DFT results

Formula & Symmetry & System & Method & Remark & Result & expt. \\
\hline
MnNiCl$_4$ & P4/nbm, #125 & - & PBEsol & doubtful & largest on-site spin moment 4.360 Bohr magnetons & - \\
Co$_4$Pd$_3$Ni & Amm2, #38 & -2% biaxial strain in the (001) plane & EAM (force field) & - & atomic volume 12.5 A^3/atom & - \\
Ge2SSe & P21/m & +3% shear strain between [100] and [010] & LDA & - & directional harmonic mean hole mass ⟨1/m$_h$*⟩⁻¹ 0.426 m₀; energy difference ΔE with respect to the unstrained lattice 3.077 meV per atom; tangential stress 1.612 GPa & - \\
SnPb$_2$Ge$_3$ & I$\bar{4}$m2, #119 & - & PET-OMat-S (machine-learned potential) & - & lowest q = 0 optical phonon frequency ν$_{opt}$ (minus sign if imaginary) 35.42 cm-1 & - \\
PbHgS$_2$ & R3m, #160 & - & LDA & - & theoretical band-gap energy 0.62 eV & - \\
Mn$_2$CoAgSb$_2$ & R3m, #160 & -2% uniaxial strain along [11-20] & PBE & - & electronic density of states near the Fermi level (within about 0.2 eV) 0.338 states/eV per atom; spin polarisation of the electronic states near the Fermi level 70.11 %; largest on-site spin moment 3.842 Bohr magnetons; energy difference ΔE with respect to the unstrained lattice 1.648 meV per atom; uniaxial stress (tension positive) -1.381 GPa & - \\
LiEuPdSi$_2$ & P4/nmm, #129 & - & PBE+U & - & largest on-site spin moment 6.690 Bohr magnetons & - \\
zinc-blende SiGe & F-43m & +0.5% biaxial strain in the (001) plane & Tersoff (force field) & without LO-TO splitting & highest phonon wavenumber at q = 0 (without LO–TO splitting) 446 cm-1 & Si0.5Ge0.5 (diamond-type random alloy, Fd-3m): highest zone-centre phonon 490 cm⁻¹ (film, 300 K, Raman scattering) \\
hafnium titanate & Pmn2$_1$, #31 & +1.5% biaxial strain in the (001) plane & PET-OMAD-S (machine-learned potential) & - & energy difference ΔE with respect to the unstrained lattice 2.712 meV per atom; average in-plane stress (tensile positive) 1.581 GPa & - \\
Pt$_2$GeSi & Pmc2$_1$, #26 & -1.5% uniaxial strain along [010] & MACE-MPA-0 (machine-learned potential) & - & energy difference ΔE with respect to the unstrained lattice 1.561 meV per atom; uniaxial stress (tension positive) -2.033 GPa & - \\
CrTiCN & Cm & - & PBEsol & - & electronic density of states near the Fermi level (within about 0.4 eV) 0.401 states/eV per atom; largest on-site spin moment 1.718 Bohr magnetons & - \\
MgSnO$_2$ & Cm, #8 & - & PBE & doubtful & electronic density of states near the Fermi level (within about 0.4 eV) 0.137 states/eV per atom & - \\
Cu$_2$SbBr & P3m1, #156 & - & PBEsol+D3 & - & electronic density of states near the Fermi level (within about 0.4 eV) 0.407 states/eV per atom & - \\
GaBP$_2$ & P3m1, #156 & - & GW (G0W0@LDA) & - & theoretical direct band gap 1.805 eV & - \\
SnPbSi & P3m1, #156 & - & PBEsol & - & atomic volume 31.2 A^3/atom & - \\
HfZrSi$_2$O$_8$ & P2, #3 & on the lattice of HfTiSi2O8 & mBJ & - & theoretical direct band gap 5.275 eV & - \\
tungstic oxide & Pm$\bar{3}$m, #221 & - & WC & - & theoretical band-gap energy 0.43 eV & WO3 (P21/c): band gap 2.8 eV (approximate) \\
HgZnS2 & P3m1 & -2% biaxial strain in the (0001) plane & Stillinger-Weber (force field) & - & atomic volume 21.9 A^3/atom & - \\
Ga4C & P-43m & - & r2SCAN & - & electronic density of states near the Fermi level (within about 0.2 eV) 0.309 states/eV per atom & - \\
LuScTa2O8 & P2 & - & PBEsol & doubtful & directional harmonic mean hole mass ⟨1/m$_h$*⟩⁻¹ 2.992 m₀ & - \\
B2 MgAg & Pm-3m & +3% uniaxial strain along [110] & LDA & without LO-TO splitting & highest phonon wavenumber at q = 0 (without LO–TO splitting) 223 cm-1 & - \\
NaBiSe2 & P4/mmm & - & PBE & - & atomic volume 26.4 A^3/atom & - \\
B2NSb & P3m1 & - & PET-OMat-S (machine-learned potential) & - & atomic volume 12.0 A^3/atom & - \\
Cs$_2$Zn$_3$N$_2$O & P6/mmm, #191 & - & PBE+D3(BJ) & - & atomic volume 29.2 A^3/atom & - \\
hexagonal La2O3 & P-3m1 & +0.5% biaxial strain in the (0001) plane & PBE & without LO-TO splitting & highest phonon wavenumber at q = 0 (without LO–TO splitting) 426 cm-1 & unstrained La2O3 (P-3m1): highest zone-centre phonon 408 cm⁻¹ (single crystal, Raman spectroscopy) \\
CuAu-ordered Ga$_2$PAs & P$\bar{4}$m2, #115 & - & LDA & - & atomic volume 20.7 A^3/atom & - \\
InGaTe$_2$ & I222, #23 & -2% biaxial strain in the (010) plane & MACE-MPA-0 (machine-learned potential) & - & energy difference ΔE with respect to the unstrained lattice 3.744 meV per atom; average in-plane stress (tensile positive) -0.987 GPa & - \\
Cu$_2$HfWO$_6$ & R$\bar{3}$, #148 & - & PBE & doubtful: it includes the strain energy of another functional's geometry & formation energy per atom -1.96 eV per atom & - \\
Mo3Sb2 & R-3m & - & MACE-MPA-0 (machine-learned potential) & - & bulk modulus K 94 GPa & - \\
AgCuCoSn & F-43m & - & LDA (VWN) & - & magnetic moment per atom 0.00 μ_B/atom & - \\
PtCoFe$_6$ & R$\bar{3}$m, #166 & - & PET-OMat-S (machine-learned potential) & - & bulk modulus K 167 GPa & - \\
Li$_2$GaAlO$_4$ & C2/m, #12 & +1.5% biaxial strain in the (010) plane & PBEsol & - & longest Li–neighbour distance in the first coordination sphere 2.219 Å; lattice strain Δd/d$_0$ of the (010) planes -0.504 % & - \\